[GGA-PBEsol] Cs2KVI6 (Fm-3m, cubic): E_f = -1.25 eV/atom
[GGA-PBEsol] BaMn2NP (Cmcm, orthorhombic), at a pressure of 5 GPa (remark: not the ground state): density of states N(E) averaged over approximately E_F ± 0.2 eV = 0.752 states/eV per atom, spin polarization P close to the Fermi level = -23.34 %, maximum spin magnetic moment on a single atom = 1.085 μB
[GGA-PBEsol] La2RhAl4Ge2 (I4/mmm): mean atomic volume = 20.4 A^3/atom
[MACE-MPA-0 (machine-learned potential)] UNi5 (F-43m), +2% biaxial strain in the (001) plane (remark: without LO-TO splitting): ω_max(Γ) = 324 cm-1
[GGA-PBEsol] Co3Ni3Ge2Si4 (Pm, monoclinic), at a pressure of 8 GPa (remark: doubtful: the average over energy may be far from the value at the Fermi level itself, and can even change the other way): density of states N(E) averaged over approximately E_F ± 0.4 eV = 0.518 states/eV per atom
[r²SCAN] YAg (Cmcm): mean atomic volume = 24.6 A^3/atom [expt.: YAg (Pm-3m): volume 23.70 Å³/atom (diffraction)]
[BEEF-vdW] Ga3AlPAs3 (P3m1, trigonal): mean atomic volume = 23.2 A^3/atom
[r2SCAN+D3(BJ)] TaWMoS6 (Cm): shortest bond length from Ta to its first coordination sphere = 2.436 Å, maximum distance from Ta to its first-shell neighbors = 2.457 Å